rhombohedral AsO3Tl3 (R3m) | MACE-MPA-0 (machine-learned potential) (remark: without LO-TO splitting) | ω_max(Γ): 605 cm-1
tetragonal Ga2STe (P4/mmm), at 2 GPa | AM05 | cell volume per atom: 20.6 Å3/atom
MgPb2TeO6 (Fm-3m), +1.5% biaxial strain in the (001) plane, other dimensions held | PET-OMAD-S (machine-learned potential) (remark: without LO-TO splitting) | ω_max(Γ): 722 cm-1 [experiment: unstrained MgPb2TeO6 (Fm-3m): highest zone-centre phonon = 761 cm⁻¹ (powder, Raman)]
orthorhombic MoO9W2 (Cmmm), under biaxial strain of +1.2% in the (001) plane | DFT (PBE) | unit-cell parameter a: 7.549 Å | lattice constant b: 13.05 Å | c-axis lattice parameter: 3.824 Å | crystal density: 5.358 g/cc | average distance from each atom to its closest neighbor: 1.923 Å | minimum distance from O to its nearest neighbors: 1.912 Å
monoclinic C5Pb2Si3 (C2) | DFT (PBE) | formation energy: 0.49 eV per atom
rock-salt scandium nitride, at 20 GPa | DFT-LDA | near-Fermi-level density of states (DOS, window half-width ≈ 0.2 eV): 0.041 states/eV per atom
NiNbO2S2 (Pm), at 8 GPa | DFT (PBE) | calculated VBM–CBM gap: 0.00 eV
GeSiC2 (P-6m2), +1% uniaxial strain along [0001] | PBE+D3(BJ) | cell volume per atom: 14.6 Å3/atom